DFT results

At the revPBE level, B11 CuTi shows a calculated electronic band gap of 0.00 eV.
At the DFT (LDA) level, AlB2-type NbB2 (space group P6/mmm) (at 6 GPa) shows an electronic density of states near the Fermi level (within about 0.2 eV) of 0.319 states/eV per atom and an average electron speed at the Fermi level of 8.658 10⁵ m/s.
Experiment gives CZr (Fm-3m) a formation enthalpy of -48.5 kcal/mol, or -1.05 eV/atom (298 K). At the PBE+SOC level, rock-salt CZr (remark: doubtful: it includes the strain energy of another functional's geometry) shows a formation energy per atom of -0.92 eV per atom.
At the SevenNet-0 (machine-learned potential) level, rock-salt CNb (space group Fm-3m) (uniaxial strain ∥ [001]: +0.75%) shows an E_strained − E_unstrained of 0.977 meV atom⁻¹ and a σ (uniaxial, tension positive) of 3.638 GPa.
According to DFT-PBEsol, 3R-CuLaO2 has a lowest ω_opt(Γ) (< 0 if imaginary) of 112.8 cm^-1, a lattice thermal conductivity at room temperature, averaged over x, y and z of 14.40 W/(m·K), a κph(300 K) perpendicular to the c axis of 12.79 W/(m·K), a c-axis κ_lat at room temperature of 17.61 W/(m·K) and a mean phonon thermal conductivity κph at room temperature, excluding phonon-isotope scattering of 14.46 W/(m·K).
As measured, unstrained InP (F-43m) has a volume of 25.03 Å³/atom (diffraction). At the DFT-PBEsol level, zinc-blende InP (space group F-43m) (+1.5% uniaxial strain along [001]) shows a cell volume per atom of 25.4 Å^3/atom.
At the WC level, C3GeSi4 (space group P-43m) (remark: doubtful) shows an electronic density of states near the Fermi level (within about 0.4 eV) of 0.116 states/eV per atom.
At the LAK level, CuAu-ordered GaInP2 shows a directionally averaged hole effective mass (harmonic mean) of 0.228 m_e and an energy relative to the composition-weighted average of InP and GaP in their F-43m forms of 30.72 meV atom⁻¹.